With the RPA on a reaction (on r2SCAN's orbitals), we obtain for Ruddlesden–Popper Ba3Sn2O7 (reaction: release_O2) a ΔE_RPA for O2 evolution of 6.72 eV per molecule.
Calculations on orthorhombic Gd3AlO6 (Cmc2_1) with r²SCAN yield a modulus of elasticity in shear of 65 GPa and an elastic modulus of 170 GPa.
Calculations on stannite CZGSe (I-42m) with the RPA on the bulk modulus (on r2SCAN's orbitals) yield a RPA bulk modulus of 70.3 GPa.
With r2SCAN+rVV10, we obtain for a (01-18)-oriented surface of rhombohedral Zn2TeSe (R3m) a specific surface energy of 0.46 J/m^2.
Calculations on monoclinic PbBiSe2Br (C2/m) with AMSET (on r2SCAN's bands) yield an electron drift mobility in the PV cell of 40.8 cm2/V·s and a μp in the cell of 16.0 cm2/V·s.
With r²SCAN, we obtain for a (101)-oriented surface of tetragonal Ta5Ge3 (I4/mcm) an E_vac − EF of 3.81 eV.
With r²SCAN, we obtain for antiperovskite Sc3AlC (Pm-3m) a density ρ of 3.16 g/cm^3, an energy above the lowest-energy combination of other phases of -145 meV atom⁻¹, an E_coh per atom of 5.35 eV per atom and an electronic density of states at the Fermi level N(EF) of 0.09 per eV per atom.
Calculations on monoclinic Sn5Se6 (C2/m) with r2SCAN+rVV10 yield a formation enthalpy of -0.43 eV per atom.
With r²SCAN, we obtain for BeB12C2 (R-3m) (no spin) a density ρ of 2.43 g/cm^3, an E_coh per atom of 6.25 eV per atom and an electronic density of states at the Fermi level N(EF) of 0.20 per eV per atom.
With r²SCAN, we obtain for monoclinic Be2Si2As3P (C2) a modulus of elasticity in shear of 67 GPa and an elastic modulus of 160 GPa.
Calculations on tetragonal TiGa6 (I4/mmm) with r²SCAN yield a formation enthalpy of -0.16 eV per atom.
With r2SCAN+rVV10, we obtain for tetragonal CuFe2GaTe4 (I-42m) a bulk elastic modulus of 53 GPa.
Calculations on a (102)-oriented surface of tetragonal MgNi2Si2 (I4/mmm) (nonmagnetic calculation) with r²SCAN yield a specific surface energy of 1.37 J/m^2.
With HSE, we obtain for monoclinic Cd2Zn2TeSe3 (C2) a theoretical minimum direct band gap of 1.78 eV and a theoretical band gap including spin-orbit coupling of 1.61 eV.
With r²SCAN, we obtain for tetragonal TaPd (P4/nmm) a density ρ of 14.56 g/cm^3, an energy above the lowest-energy combination of other phases of -10 meV atom⁻¹, an E_coh per atom of 6.40 eV per atom and an electronic density of states at the Fermi level N(EF) of 0.48 per eV per atom.
Calculations on tetragonal Sc4PdZn3 (P4/mmm) with revTPSS yield a formation enthalpy of -0.50 eV per atom.
With r²SCAN, we obtain for a (22-1)-oriented surface of triclinic Ni6O7 (P-1) a specific surface energy of 1.05 J/m^2.
Calculations on monoclinic SbAs3Te6 (Cm) (light: sun, lifetime: 1, gap: HSE06, bands: semilocal) with AMSET (on r2SCAN's bands) yield an electron drift mobility in the PV cell of 164.9 cm2/V·s and a μp in the cell of 145.9 cm2/V·s.
Calculations on monoclinic Zn2As2O7 (zinc pyroarsenate) (C2/m) with r²SCAN yield a density ρ of 4.99 g/cm^3, an energy above the lowest-energy combination of other phases of 10 meV atom⁻¹ and an E_coh per atom of 4.07 eV per atom.
With r2SCAN+U, we obtain for cubic ZnMnFe4O8 (F-43m) a net magnetic moment per magnetic atom with unconstrained spin directions of 3.00 μB.
With HSE, we obtain for trigonal K2BaMnV2O8 (P-3m1) a formation enthalpy of -2.53 eV per atom.
With r2SCAN+rVV10, we obtain for orthorhombic BiInO3 (bismuth indate) (Pnma) an atomic volume of 13.6 Å³/atom. Experiment gives it a volume of 13.99 Å³/atom (diffraction).
Calculations on monoclinic Cu2CoSiO5 (C2/m) with r2SCAN+U yield a max. atomic moment of 2.52 μB, a μ0M of 0.00 T and an energy of the lowest non-ferromagnetic order relative to the ferromagnetic state of -19 meV per magnetic atom.
With r²SCAN, we obtain for DyAgSn (P63mc) a formation enthalpy of -0.66 eV per atom.